Within r²SCAN+SOC, the (10-11) surface of WRh3 in P63/mmc (6.4 Å film) is found to have a density of states within about 0.2 eV of the Fermi level of 1.122 states/eV per atom.
CuIr2Zr in P4/mmm was studied in HSE06 hybrid DFT, where its density of states within about 0.4 eV of the Fermi level equals 0.577 states/eV per atom, its shear modulus (Hill average) equals 107.5 GPa, its Young's modulus (Hill average) equals 279.7 GPa, its elastic constant C11 equals 344.5 GPa, its elastic constant C12 equals 162.7 GPa and its elastic constant C13 equals 190.5 GPa.
Sr4CaCdN2Bi2 in P4/mmm was studied in rev-vdW-DF2 (remark: doubtful: it includes the strain energy of another functional's geometry), where its energy of formation equals -0.89 eV per atom.
Sn substituting for Co in B2 CoGa in Pm-3m (1 in 16) was studied in PET-OMat-S (machine-learned potential), where its substitution energy equals 3.52 eV.
Within HSE06 hybrid DFT, a (10-10) slab of RuV3Zr2 in P6_3/mmc (d_slab = 13.6 Å) is found to have a work function of 3.35 eV.
A Ti-for-W substitution (Ti_W) (next to 6 V and 2 W) in W5V3 in Im-3m (1/20 substitution) was studied in r2SCAN meta-GGA, where its substitution energy equals 0.31 eV.
As measured, Zn2GeO4 (R-3) has a static permittivity of 7.02 (polycrystal, infrared dispersion analysis). rhombohedral zinc orthogermanate was studied in DFT (PBEsol), where its static permittivity equals 8.6.
Within r2SCAN meta-GGA, a neutral S interstitial in La6As2SeS3 in C2/m (36-atom cell) is found to have a density of states within about 0.4 eV of the Fermi level of 0.392 states/eV per atom.
Within r2SCAN meta-GGA, a (001) slab of SnIn4 in P4/nbm (d_slab = 13.1 Å) is found to have a mean distance to the nearest neighbour of 3.086 Å, a distance between the film's outermost nuclei of 10.50 Å and a shortest distance between two atoms of 3.036 Å.
In experiments on undoped PbSe (Fm-3m), the band gap is 0.26 eV (295 K, optical absorption edge). A Si-for-Pb substitution (SiPb) in rocksalt lead monoselenide (12.5% Si doping) was studied in mTASK, where its calculated widest gap near the Fermi level equals 0.863 eV and its calculated gap between filled and empty levels equals 0.863 eV.
Within r2SCAN meta-GGA, Al substituting for Ni (site 2 of 2) in TiWNi2Si2 in P21/m (1 in 8) is found to have a density of states within about 0.4 eV of the Fermi level of 0.537 states/eV per atom.
A (100) slab of trimanganese silicide in Pmmn (d_slab = 4.1 Å) was studied in HSE06 hybrid DFT, where its net moment equals 2.79 μB per atom.
A neutral Br vacancy in Sr4BiTe2Br in I4/mmm (32-atom cell) was studied in DFT (PBEsol), where its net spin moment of the cell equals 1 μB and its largest spin moment on one atom equals 0.034 μB.
Within TPSS, a (010) slab of AgRbH2Br4 in I222 (d_slab = 12.1 Å) is found to have an electron affinity of 2.57 eV.
RuLaSbO6 in P312 was studied in HSE12, where its calculated widest gap near the Fermi level equals 2.278 eV, its calculated gap between filled and empty levels equals 2.278 eV and its largest spin moment on one atom equals 1.377 μB.
A neutral Mg-site vacancy (VMg) (site 5 of 5) in SnGaMg14 in P4/mmm (32-atom simulation cell) was studied in HSE06 hybrid DFT, where its density of states within about 0.4 eV of the Fermi level equals 0.353 states/eV per atom.